| crystal | space group | case | theory | remark | result | measured |
|---|---|---|---|---|---|---|
| (10-10)-oriented hexagonal Nb-Au compound NbAu2 surface | P6/mmm | 12.0 Å thick film | DFT-LDA | - | work function 5.64 eV | - |
| orthorhombic Ga5AlAs2Sb4 | Pmm2 | - | HSE06 hybrid DFT | - | theoretical widest gap near the Fermi level 0.932 eV; theoretical gap between filled and empty levels 0.932 eV | - |
| ScInSe2 | R-3m | - | SevenNet-0 (machine-learned potential) | - | shear modulus (Hill average) 17.85 GPa; Young's modulus (Hill average) 46.36 GPa; elastic constant C11 59.76 GPa; elastic constant C12 19.02 GPa; elastic constant C13 28.41 GPa; elastic constant C33 81.13 GPa | - |
| Nb3S4 | P63/m | Zr substituting for Nb, 1 in 12 | r²SCAN+rVV10 | - | substitution energy -1.09 eV | - |
| orthorhombic SiC | Amm2 | - | MACE-MPA-0 (machine-learned potential) | - | volume 11.0 Å³ per atom | SiC (R3m): volume 10.33 Å³/atom (diffraction) |
| (100)-oriented tetragonal UCuPO surface | P4/nmm | 3.7 Å thick film | rVV10 | - | work function 4.11 eV | - |
| TaNbRu5Co | P4/mmm | - | BEEF-vdW | - | density of states within about 0.4 eV of the Fermi level 1.110 states/eV per atom | - |
| tetragonal calcium gold phosphide (CaAu4P2) | P42/mnm | - | PET-MAD-S 1.6 (machine-learned potential) | - | elastic constant C44 13.51 GPa; highest zone-centre vibration of the computed cell 317.0 cm⁻¹; Poisson's ratio (Hill average) 0.415; longitudinal speed of sound in a polycrystal 3.200 km/s; transverse speed of sound in a polycrystal 1.220 km/s; elastic Debye temperature 154.6 K | - |
| (010)-oriented monoclinic AgH3NBr surface | P21/m | 5.9 Å thick film | vdW-DF2 | doubtful: it includes the strain energy of another functional's geometry | surface energy 0.16 J/m² | - |
| monoclinic ordered Zr0.125Ti0.875Se | Cm | - | DFT (PBEsol) | - | formation energy -1.22 eV per atom | - |
| orthorhombic plutonium bromide (PuBr3) | Cmcm | neutral bromine on the plutonium site (Br(Pu)), 24 atoms per supercell | rVV10 | doubtful | density of states within about 0.4 eV of the Fermi level 1.099 states/eV per atom; spin polarisation near the Fermi level 80.31 % | - |
| trigonal Co-In compound Co2In3 | P-3m1 | neutral indium self-interstitial (In(i)), 30 atoms per supercell | r2SCAN meta-GGA | - | largest shift of a host atom 0.355 Å | - |
| tetragonal platinum palladium germanide (Pt4Pd5Ge4) | I4/m | (101) surface, 3.7 Å thick film | HISS | - | density of states within about 0.2 eV of the Fermi level 0.361 states/eV per atom | - |
| triclinic zirconium titanium vanadium silicide (ZrTiV2Si8) | P1 | neutral vanadium monovacancy (v(V)) (10-fold site), 36 atoms per supercell | r2SCAN meta-GGA | - | density of states within about 0.4 eV of the Fermi level 0.374 states/eV per atom | - |
| tetragonal rubidium potassium calcium hydride (RbKCaH4) | I4mm | (100) surface, 4.4 Å thick film | DFT (PBEsol) | - | electron affinity 0.79 eV | - |
| orthorhombic yttrium scandium oxide (YScO3) | Pmn21 | - | DFT (PBEsol) | - | volume 11.4 Å³ per atom | - |